Computed values

orthorhombic Hf2ZrO6 in Immm, #71 by SevenNet-0 (machine-learned potential) -> lowest optical-branch frequency at the BZ center (negative for an imaginary mode) 85.73 cm⁻¹
tetragonal AgIn in P4/mmm, #123, (100) in-plane biaxial strain of +0.5% by PET-OMat-S (machine-learned potential) -> lowest optical-branch frequency at the BZ center (negative for an imaginary mode) 72.36 cm⁻¹
rhombohedral Ba2LaSbO6 in R-3, #148, (0001) in-plane biaxial strain of +1% by PET-OMat-S (machine-learned potential) -> cell volume per atom 16.8 Å³ per atom
Cu3PBi in P-6m2 by PBEsol -> electronic DOS in a window of about ±0.2 eV centered on the Fermi energy 0.511 states/eV per atom
orthorhombic FeSeS in Pmn2_1, #31, +2.4% biaxial strain parallel to (100), zero out-of-plane strain by GW (G0W0@PBEsol) -> theoretical energy gap 0.60 eV
hexagonal TiSiC2 in P6_3mc, #186, +3% strain along the [0001] axis, no transverse cell relaxation by PBE -> lowest optical-branch frequency at the BZ center (negative for an imaginary mode) 78.44 cm⁻¹
GeSi2 in Imm2, +1.6% biaxial strain in the (001) plane by PBEsol -> theoretical energy gap 0.18 eV
Sn2GeSi3N8 in C2 by PBE -> d_min(N–first shell) 1.745 Å, longest N bond length in the first coordination shell 2.045 Å
orthorhombic W2MoSe9 in Cmmm, #65 by r2SCAN -> ΔH_f 0.13 eV atom⁻¹
orthorhombic LuYGa2O6 in Imm2, #44 by MACE-MPA-0 (machine-learned potential) -> ΔH_f -2.81 eV atom⁻¹
Ag5PS4I2 in Amm2 by PET-OMat-S (machine-learned potential) -> lowest optical-branch frequency at the BZ center (negative for an imaginary mode) 10.01 cm⁻¹
monoclinic FeCo3B4 in Pm, #6 by PBEsol -> ΔH_f -0.45 eV atom⁻¹
Sn2Zr2SSe7 in P3m1 by PBEsol (remark: doubtful: it includes the strain energy of another functional's geometry) -> ΔH_f -0.83 eV atom⁻¹
orthorhombic ZnGeN2 in Pna2_1, #33, (001) in-plane biaxial strain of +2% by PBE -> direction-averaged hole mass m_h (harmonic mean) 0.376 m_0, strain energy 10.05 meV per atom, mean in-plane normal stress in the tension-positive convention 6.773 GPa
rhombohedral RbSn2N3O12 in R-3, #148 by r2SCAN -> average electron effective mass 0.72 m_0
hexagonal PtO2 in P6_3mc, #186, -3% strain along the [1-100] axis, no transverse cell relaxation by rev-vdW-DF2 -> theoretical energy gap 1.34 eV [experimental value: PtO2 (P-3m1): band gap 1.8 eV (nanostructure, quoted from Jin et al.)]
trigonal CoSi2 in P-3m1, #164, cell parameters taken from CoGe2 by PBE -> mean nearest-neighbour (NN) spacing 2.428 Å, average Si-site bond length (3 nearest neighbors) 2.428 Å
tetragonal Au in I4/mmm, #139 by EAM (force field) (remark: doubtful) -> G_VRH 27.53 GPa, VRH-averaged elastic modulus E 78.30 GPa, elastic modulus C11 186.5 GPa, elastic modulus C12 157.5 GPa, elastic modulus C44 42.21 GPa, polycrystalline Poisson's ratio ν (Hill average) 0.422 [experimental value: Au (Fm-3m): shear modulus 27.5 GPa, Poisson's ratio 0.425 (300 K, fully annealed bulk); Au (fcc, Fm-3m): Young's modulus 78 GPa]
In2CTe in R3m, +1% biaxial strain in the (0001) plane by MACE-MPA-0 (machine-learned potential) -> lowest optical-branch frequency at the BZ center (negative for an imaginary mode) 46.54 cm⁻¹
tetragonal YBi2O4Cl in P4/mmm, #123, uniaxial [001] strain of +0.75% by PBE -> average electron effective mass 0.28 m_0
hexagonal WN2 in P-6m2, #187, uniaxial [1-100] strain of +2% by PBEsol -> strain energy 6.017 meV per atom, uniaxial stress σ (positive in tension) 10.19 GPa
monoclinic Ge5SnN8 in Pm, #6 by PBE -> cell volume per atom 13.4 Å³ per atom
orthorhombic VMo2NbO8 in Pmmm, #47, 12 GPa by LDA (remark: doubtful) -> electronic DOS in a window of about ±0.4 eV centered on the Fermi energy 0.551 states/eV per atom
hexagonal Ir6PbGe in P-6m2, #187 by SevenNet-l3i5 (machine-learned potential) -> ΔH_f 0.27 eV atom⁻¹
In2SbAs in P-4m2 by SevenNet-0 (machine-learned potential) -> K_0 40 GPa
tetragonal Zr2N in P4_2/mnm, #136, 4 GPa by PET-MAD-S 1.6 (machine-learned potential) -> cell volume per atom 15.8 Å³ per atom
orthorhombic Pt2GeSi in Pmn2_1, #31, (001) in-plane biaxial strain of +1.5% by PBE -> longest Si bond length in the first coordination shell 2.680 Å, out-of-plane strain normal to (001) -1.491 %
hexagonal HfC in P6_3mc, #186, (0001) in-plane biaxial strain of -1.5% by PBE0@PBE -> theoretical energy gap 2.05 eV
monoclinic Ag3Cu9Sn4 in Pm, #6, +4.5% strain along the [001] axis, no transverse cell relaxation by PBE -> theoretical energy gap 0.00 eV
rhombohedral InGa4AsSb4 in R3m, #160 by PET-OMat-S (machine-learned potential) -> ΔH_f -0.13 eV atom⁻¹
tetragonal Co2NiCu2Al5 in P4mm, #99 by PBEsol -> cell volume per atom 12.0 Å³ per atom
rhombohedral PdIr in R-3m, #166, (0001) in-plane biaxial strain of +2.4% by PET-OMat-S (machine-learned potential) -> strain energy 22.98 meV per atom, mean in-plane normal stress in the tension-positive convention 9.804 GPa